compound  symmetry  system  functional  remark  result  experimental value
ScInAlN3  P3m1  -  GW (G₀W₀@PBE)  -  calculated band-gap energy 2.92 eV  -
trigonal GaBiO4  No. 152  -  r²SCAN+rVV10  -  average volume per atom 14.4 Å³ per atom  -
monoclinic Ag3CuIn2Sn2  No. 6  +1.6% biaxial strain in the (100) plane  GGA-PBE  doubtful  total energy per atom referenced to zero strain 1.659 meV atom⁻¹  -
monoclinic Y2HfTiO7  No. 8  at 2.5 GPa  r²SCAN0  -  calculated band-gap energy 5.45 eV  -
monoclinic Cu3PS2Se2  No. 5  +4.5% shear strain between [100] and [010]  GGA-PBEsol  -  total energy per atom referenced to zero strain 5.340 meV atom⁻¹; shear stress 2.067 GPa  -
Fe2Pt2PdNi3  Pmm2  -4.5% uniaxial strain along [001]  GGA-PBEsol  -  calculated band-gap energy 0.00 eV  -
NiAs-type zirconium monotelluride  -  -  GGA-PBE  -  calculated band-gap energy 0.00 eV  -
tetragonal titanium dioxide  No. 137  -  DFT-LDA  -  average volume per atom 9.3 Å³ per atom  TiO2 (P42/mnm): volume 10.41 Å³/atom (diffraction)
orthorhombic Ta3NbC4  No. 65  -3% uniaxial strain along [010]  rev-vdW-DF2  -  average volume per atom 10.8 Å³ per atom  -
tetragonal SrCeAlO4  No. 107  -  GGA-PBE  -  total magnetic moment per atom 0.14 μ_B/atom  -
tetragonal Cu2SiO4  No. 141  +0.75% uniaxial strain along [001]  GGA-PBEsol  doubtful  average transverse strain -0.110 %  -
SrCaNi4As4  C2/m  -  SevenNet-0 (machine-learned potential)  -  average volume per atom 17.2 Å³ per atom  -
monoclinic Mo4Se3Te5  No. 6  -2% biaxial strain in the (001) plane  PBE+D2  doubtful  me* 0.46 m_e  -
rhombohedral TaNb2N3  No. 155  -1% biaxial strain in the (0001) plane  PET-MAD-S 1.6 (machine-learned potential)  -  total energy per atom referenced to zero strain 4.531 meV atom⁻¹; average of the two in-plane principal stresses (tension taken as positive) -6.624 GPa  -
trigonal ZrMoCN  No. 164  +3% biaxial strain in the (0001) plane  GGA-PBEsol  -  unit cell dimension a 3.115 angstrom; lattice parameter c 11.15 angstrom; density ρ 7.555 g/cm^3; mean nearest-neighbour (NN) spacing 2.242 angstrom; min. Zr–1NN distance 2.317 angstrom; largest Zr–ligand distance in the first coordination shell 2.356 angstrom  -
boron nitride  -  2D form, -1% biaxial strain in its plane  GGA-PBEsol  without LO-TO splitting  ω_max(Γ) 1416 cm-1  -